Computed values

Compound & Space group & System & Theory & Remark & Result & experimental value \\
\hline
Bi3SbTe6 & - & isolated sheet, both in-plane lattice constants changed by +3% & MACE-MPA-0+D3(BJ) (machine-learned potential) & - & strain energy 11.81 meV/atom; avg. in-plane σ_2D (tension > 0) 1.802 N/m & - \\
Ag2GeO2 & No. 15 & - & DFT-PBE & - & formation energy -0.53 eV/atom & - \\
Li2Ge5 & No. 127 & - & AM05 & doubtful: the k-mesh, or the interpolation on it, may be too coarse & DOS within ~0.4 eV of E_F 0.280 states/eV per atom & - \\
Zn2SSe & Cm & +3.6% shear strain between [001] and [010] & DFT (LDA) & - & harmonic average of the effective mass of holes over crystal directions 0.364 m₀; strain energy 2.249 meV/atom; shear stress 0.976 GPa & - \\
NaCl-type strontium sulfide & - & - & TPSS & - & calculated bandgap energy 2.63 eV & band gap 4.3 eV (rock salt, indirect) \\
W3Mo5N8 & No. 164 & - & PET-OMAD-S (machine-learned potential) & doubtful: the cells may differ in a second way, such as a distortion that only some of them made, so their differences needn't come from the stated change & ΔE relative to the Cm configuration 11.85 meV/atom & - \\
ZnTe & F-43m & - & MACE-MPA-0 (machine-learned potential) & without LO-TO splitting & top zone-centre optical mode 166 cm-1 & highest zone-centre phonon 176.8 cm⁻¹ (inelastic neutron scattering at room temperature) \\
disilicon dinitride oxide & No. 36 & - & DFT-PBEsol & - & atomic volume 12.0 Å3/atom & volume 11.82 Å³/atom (diffraction) \\
C3Si & No. 115 & - & SevenNet-0 (machine-learned potential) & doubtful: it relaxed to a cell whose proportions differ from the given one's by over 8% & bulk modulus 295 GPa & - \\
YScIn2N4 & No. 8 & - & optB88-vdW & - & atomic volume 13.2 Å3/atom & - \\
skutterudite NiSb3 & - & - & MACE-MPA-0 (machine-learned potential) & - & atomic volume 24.8 Å3/atom & - \\
WHfSe4 & No. 156 & - & DFT (LDA) & - & DOS within ~0.2 eV of E_F 0.323 states/eV per atom & - \\
manganese telluride & No. 194 & pressure: 2 GPa & SCAN & - & net magnetic moment μ 0.00 μB/atom & - \\
MnCoPd3Ni3 & No. 99 & - & PET-OMat-S (machine-learned potential) & - & bulk modulus 153 GPa & - \\
AlB3N3P & No. 156 & - & PBE+D3(BJ) & - & formation energy -0.79 eV/atom & - \\
magnesium tin nitride & No. 156 & under biaxial strain of -3% in the (0001) plane, other dimensions fixed & DFT-PBE & without LO-TO splitting & top zone-centre optical mode 675 cm-1 & - \\
Li4SrSe2I2 & No. 123 & - & DFT-PBEsol & - & C13 15.87 GPa; C33 33.71 GPa; C44 7.38 GPa & - \\
Gd2GeSi & No. 38 & under biaxial strain of +1.6% in the (001) plane, other dimensions fixed & DFT-PBEsol & - & net magnetic moment μ 3.61 μB/atom & - \\
titanium diselenide & - & isolated sheet, both in-plane lattice constants changed by -1.2% & PET-OMat-S (machine-learned potential) & - & strain energy 2.417 meV/atom; avg. in-plane σ_2D (tension > 0) -0.944 N/m & - \\
MgZn4O5 & No. 166 & - & DFT-PBEsol & - & atomic volume 9.7 Å3/atom & - \\
TaVO4 & No. 47 & - & DFT-r2SCAN & - & atomic volume 11.1 Å3/atom & - \\
Ruddlesden-Popper Ba2SnO4 & I4/mmm & +1.5% biaxial strain in the (110) plane & MACE-MPA-0 (machine-learned potential) & - & strain energy 4.554 meV/atom; mean biaxial stress (tension positive) 2.753 GPa & - \\
Al4P3As & Amm2 & - & DFT-PBE & - & bulk modulus 79 GPa & - \\
GeSi3O8 & No. 143 & pressure: 3 GPa & r²SCAN+D3(BJ) & - & effective mass of electrons 0.60 m₀ & - \\
V3Co2NiSi3 & No. 156 & - & DFT-PBE & - & net magnetic moment μ 0.06 μB/atom & - \\
indium antimonide & No. 123 & - & PET-MAD-S 1.6 (machine-learned potential) & - & atomic volume 28.6 Å3/atom & InSb (F-43m): volume 34.12 Å³/atom (diffraction) \\
Mo2VReS8 & No. 25 & biaxial ε_∥ = +1.2%, (010) plane & PBE+D3(BJ) & - & atomic volume 16.9 Å3/atom & - \\
InAlSb2 & No. 160 & pressure: 1 GPa & revPBE & - & calculated bandgap energy 0.44 eV & - \\
B2 IrAl & - & - & DFT-PBE & - & bulk modulus 227 GPa & - \\
Ga2Al3SbAs4 & No. 119 & - & PET-OMat-S (machine-learned potential) & - & Voigt–Reuss–Hill shear modulus 35.98 GPa; E_Hill 89.90 GPa; C11 113.7 GPa; C12 22.45 GPa; C13 43.13 GPa; C33 92.74 GPa & - \\
LuSi2 & P6/mmm & +1.5% biaxial strain in the (0001) plane & DFT-r2SCAN & - & calculated bandgap energy 0.00 eV & - \\
TaMoS4 & No. 187 & biaxial ε_∥ = -1%, (0001) plane & optB88-vdW & - & DOS within ~0.2 eV of E_F 0.392 states/eV per atom & - \\